Computed values

chalcopyrite silver aluminum diselenide (#122) was studied in r2SCAN, where its volume equals 24.6 Å³ per atom. In experiments on AgAlSe2 (I-42d), the volume is 23.83 Å³/atom (diffraction).
Ga2TeS (#164) (-1.6% strain applied along the [1-100] axis) was studied in MACE-MPA-0+D3(BJ) (machine-learned potential), where its volume equals 25.8 Å³ per atom.